Compound  Symmetry  System  Theory  Result  observed
SnIn2 intermetallic  Fm-3m, #225  -  MS2  calculated band gap 0.00 eV  -
rutile-type OsO2  -  -  PBEsol  bulk modulus 315 GPa  -
β-brass (CuZn)  -  -  PBEsol  volume 12.3 Å³/atom  volume 12.77 Å³/atom (diffraction)
stishovite (SiO2)  -  at 7.5 GPa  GW (G0W0 from PBE)  calculated smallest direct gap 8.384 eV  SiO2 (P42/mnm) at ambient pressure: optical gap 8.75 eV (single crystal, 290 K, optical absorption threshold)